## hexagonal tungsten monocarbide
r2SCAN meta-GGA results
DOS within ~0.2 eV of E$_F$: 0.132 states/eV per atom
G$_{VRH}$: 296.6 GPa
Young's modulus (Voigt–Reuss–Hill average): 714.8 GPa
elastic tensor component C$_{11}$: 737.5 GPa
elastic tensor component C$_{12}$: 239.6 GPa
elastic tensor component C$_{13}$: 176.7 GPa
experimental value: shear modulus 265 GPa, Young's modulus 700 GPa (single crystal, whisker, along its axis), C11 720 GPa (single crystal), C12 254 GPa (single crystal, ultrasonic pulse-echo), C13 267 GPa (single crystal)

## AuAl (P2$_1$/m), ε_[001] = +1%, uniaxial
DFT (PBEsol) results
DOS within ~0.2 eV of E$_F$: 0.233 states/eV per atom
total energy per atom referenced to zero strain: 0.799 meV per atom
longitudinal stress in uniaxial tension (+) or compression (−): 1.427 GPa

## Sc$_2$PdSb$_3$ (P-4m2), ε$_{biax}$ = +1.5% in the (001) plane
r2SCAN meta-GGA results
DOS within ~0.2 eV of E$_F$: 0.628 states/eV per atom
mean biaxial stress (tension positive): 1.915 GPa

## HgCu$_7$ (Fm-3m)
DFT (PBEsol) results
DOS within ~0.2 eV of E$_F$: 0.309 states/eV per atom
G$_{VRH}$: 38.79 GPa
Young's modulus (Voigt–Reuss–Hill average): 107.3 GPa
elastic tensor component C$_{11}$: 176.4 GPa
elastic tensor component C$_{12}$: 140.3 GPa
elastic tensor component C$_{44}$: 64.34 GPa

## Mn2FeCoNi2 (P3m1), +4.5% shear strain between [11-20] and [1-100]
SOGGA results
net spin moment: 2.1 Bohr magnetons per atom

## C$_7$H$_7$FN$_2$S (P-1), under 2 GPa
HSE06+D3 results
calculated E$_g$^dir: 4.358 eV
hole effective mass (harmonic mean over directions): 2.829 m0

## V$_{11}$Ir (Immm)
HSE06 hybrid DFT results
DOS within ~0.4 eV of E$_F$: 0.914 states/eV per atom

## ZrMnPt$_2$ (Pmmm)
SevenNet-l3i5 (machine-learned potential) results
remark: not the ground state
G$_{VRH}$: 47.81 GPa
Young's modulus (Voigt–Reuss–Hill average): 131.9 GPa
largest normal-mode wavenumber at the simulation cell's Brillouin-zone center: 205.8 cm^-1
Hill-averaged Poisson ratio: 0.379
aggregate compressional wave velocity V$_P$: 4.261 km/s
polycrystalline transverse sound velocity: 1.878 km/s

## Bi$_2$GeTe$_4$ (I-4m2)
DFT-LDA results
remark: doubtful: it includes the strain energy of another functional's geometry
formation energy: 0.0 eV atom⁻¹
experimental value: Bi2GeTe4 (R-3m): formation enthalpy -149.8 kJ/mol (298 K, EMF)

## Cs$_2$Rb$_2$HgSb$_2$ (R-3m), at the lattice parameters of Cs$_2$K$_2$HgSb$_2$
DD-RSH-CAM results
calculated band gap: 1.8 eV

## Y$_2$Co$_6$Al$_3$B (P-6m2)
r2SCAN meta-GGA results
formation energy: -0.3 eV atom⁻¹

## A15 V3Au (Pm-3n), -0.5% uniaxial strain along [001]
HSE06 hybrid DFT results
calculated band gap: 0.0 eV
experimental value: unstrained V3Au (A15, Pm-3n): band gap 0 eV (a metal, no gap)

## IrAg$_7$ (Fm-3m), at the lattice parameters of IrPd$_7$
mBEEF results
calculated band gap: 0.0 eV

## MgAl$_2$SnO$_6$ (P-3m1), under 4.5 GPa
HSE06+D3 results
V/N: 11 Å^3/atom

## Rb$_2$MgZnF$_6$ (Fm-3m), at the lattice parameters of Rb$_2$MgCdF$_6$
HSE06+BSE results
lowest direct exciton binding energy: 2.170 eV
lowest bright exciton energy: 6.242 eV
RI at 589 nm (incl. excitons): 1.551

## Na$_2$PbZn$_2$S$_4$ (C2/m)
r2SCAN meta-GGA results
hole effective mass (harmonic mean over directions): 0.676 m0

## MnFeNi$_6$ (P4/mmm), shear strain of +2.4% between the [110] and [001] directions
MACE-MPA-0 (machine-learned potential) results
total energy per atom referenced to zero strain: 2.646 meV per atom
tangential stress: 3.127 GPa

## Sn$_3$Ge$_2$SiN$_8$ (R3m), +1% [1-100] uniaxial strain, lateral dimensions fixed
DFT (PBEsol) results
conduction-band effective mass: 0.19 m0

## Mg$_2$Cd$_2$ZnS$_5$ (Cm)
DFT-LDA results
remark: doubtful
hole effective mass (harmonic mean over directions): 0.482 m0

## LaPdPtGe$_2$ (F222), F222 ordering
MACE-MPA-0 (machine-learned potential) results
G$_{VRH}$: 29.79 GPa
Young's modulus (Voigt–Reuss–Hill average): 81.00 GPa
largest normal-mode wavenumber at the simulation cell's Brillouin-zone center: 188.4 cm^-1
Hill-averaged Poisson ratio: 0.360
aggregate compressional wave velocity V$_P$: 3.711 km/s
polycrystalline transverse sound velocity: 1.737 km/s

## FeIrMnGa (F-43m)
HSE06 hybrid DFT results
V/N: 14 Å^3/atom

## Tl$_2$YBiS$_4$ (P2/m)
HSE06 hybrid DFT results
V/N: 27 Å^3/atom

## h-BN-type zinc monoxide
DFT (PBEsol) results
V/N: 11 Å^3/atom
experimental value: ZnO (P63mc): volume 11.80 Å³/atom (diffraction)

## Ge$_2$H$_8$N$_2$ (P2$_1$/c)
PBEsol+D3(BJ) results
calculated band gap: 2.8 eV

## tetrapalladium sulfide (Pd$_4$S) (P-42$_1$c)
rev-vdW-DF2 results
remark: doubtful: it includes the strain energy of another functional's geometry
formation energy: -0.2 eV atom⁻¹
experimental value: formation enthalpy -16.5 kcal/mol, or -0.143 eV/atom (298 K)

## CsRbPdSi$_2$ (P3m1)
DFT-LDA results
formation energy: 0.0 eV atom⁻¹

## Ca$_2$Ag$_2$MnNi$_7$ (Pm)
optB86b-vdW results
DOS within ~0.4 eV of E$_F$: 1.018 states/eV per atom
spin polarization near the Fermi level: 4.00 %
max. atomic spin moment m$_s$: 3.409 Bohr magnetons

## Ba2FeNi3P8 (P-4m2)
SevenNet-l3i5 (machine-learned potential) results
remark: without LO-TO splitting
highest-frequency Γ mode without LO–TO splitting: 477 cm^-1

## infinite-layer SrCuO$_2$, ε$_{biax}$ = -3.6% in the (100) plane
HSE06 hybrid DFT results
DOS within ~0.2 eV of E$_F$: 0.143 states/eV per atom
total energy per atom referenced to zero strain: 22.05 meV per atom
mean biaxial stress (tension positive): -8.346 GPa

## trilithium vanadate (Li$_3$VO$_4$) (I-42m)
DFT (PBEsol) results
remark: doubtful
hole effective mass (harmonic mean over directions): 5.803 m0

## Ta2Co (I4/mcm), +1.6% uniaxial strain along [001]
r2SCAN meta-GGA results
total energy per atom referenced to zero strain: 4.060 meV per atom
longitudinal stress in uniaxial tension (+) or compression (−): 5.040 GPa

## CaCuO$_2$ (Cmmm)
DFT (PBEsol) results
formation energy: -1.8 eV atom⁻¹